Rb2CsTeH [P4/mmm, tetragonal] by DFT (LDA) -> theoretical minimum direct band gap 2.007 eV
GaB2P2Sb [P3m1, trigonal] by DFT (r2SCAN) -> theoretical minimum direct band gap 0.621 eV
Ga2Al3PSb4 [R3m, rhombohedral] by hybrid DFT (HSE06) -> theoretical minimum direct band gap 0.641 eV
CsIn4Cl5 [I4/m, tetragonal] by DFT-PBEsol -> theoretical minimum direct band gap 1.955 eV
Si3Ge2Sn [I-4m2, tetragonal], at 1 GPa by TM (remark: doubtful: the cell isn't fully relaxed) -> theoretical minimum direct band gap 0.145 eV
Cs2PbBr2At2 [I4/mmm, tetragonal], at 1.5 GPa by DFT-PBEsol -> theoretical minimum direct band gap 1.696 eV
Ba2SrAs2O8 [R-3m, rhombohedral] by hybrid DFT (HSE06) -> theoretical minimum direct band gap 6.454 eV
KGaGeSeS3 [P1] by r2SCANh -> theoretical minimum direct band gap 3.452 eV
stannite-type Cu2HgSiTe4, +1.6% uniaxial strain along [100], other dimensions held by mBJ -> theoretical minimum direct band gap 0.439 eV
NaH2SI [Pmma, orthorhombic] by DSH -> theoretical minimum direct band gap 6.450 eV
ordered Mg0.5Zn0.5O [P63mc, hexagonal], at 6 GPa by hybrid DFT (HSE06) -> theoretical minimum direct band gap 3.556 eV; vs measured: Mg0.5Zn0.5O (alloy, P63mc): band gap = 4.5 eV (film)
Ag3AlGa2O6 [C2/m, monoclinic] by GW (G0W0@r2SCAN) -> theoretical minimum direct band gap 2.536 eV
Sc2YAlN4 [P4mm, tetragonal], on the lattice of Sc2InAlN4 by hybrid DFT (HSE06) -> theoretical minimum direct band gap 0.864 eV
CaIrO3-type magnesium metagermanate, -1% biaxial strain in the (010) plane by hybrid DFT (HSE06) -> theoretical minimum direct band gap 4.949 eV; vs measured: unstrained MgGeO3 (Pbca): optical gap = 5.68 eV (polycrystal, 295 K, diffuse reflectance)
cesium hexafluoroaurate(V) [R-3, rhombohedral], -3% biaxial strain in the (10-10) plane, other dimensions held by SOGGA11-X -> theoretical minimum direct band gap 7.068 eV
Na3HF2 [Immm, orthorhombic], -0.8% uniaxial strain along [001] by hybrid DFT (HSE06) -> theoretical minimum direct band gap 6.927 eV
Li2CdSnSe4 [I-42m, tetragonal] by hybrid DFT (HSE06) -> theoretical minimum direct band gap 2.195 eV; vs measured: Li2CdSnSe4 (Pna21): band gap = 2.2 eV (powder, diffuse reflectance)
GaAl2P3 [Imm2], -1% uniaxial strain along [100] by PBEsol+D3(BJ) -> theoretical minimum direct band gap 1.724 eV
barium titanium oxide [R-3, rhombohedral], on the lattice of BaZrO3 by DD-r2SCANH -> theoretical minimum direct band gap 6.015 eV; vs measured: unstrained BaTiO3 (P4mm): smallest direct gap = 3.05 eV (298 K, optical absorption)
InAlSb2 [P3m1], +1.5% biaxial strain in the (11-20) plane by HSE12s -> theoretical minimum direct band gap 0.788 eV
La2Y2O4TeSe [Amm2, orthorhombic], -2% biaxial strain in the (001) plane by hybrid DFT (HSE06) -> theoretical minimum direct band gap 3.087 eV
KLaSe2 [R-3m, rhombohedral] by PBE0@PBE -> theoretical minimum direct band gap 4.197 eV
AlBNP [P3m1, trigonal], at 15 GPa by M06-2X -> theoretical minimum direct band gap 4.875 eV
CdSnS2 [C2/m, monoclinic] by r2SCAN+SOC (remark: doubtful: the gap is so narrow that the bands may be crossed or inverted) -> theoretical minimum direct band gap 0.873 eV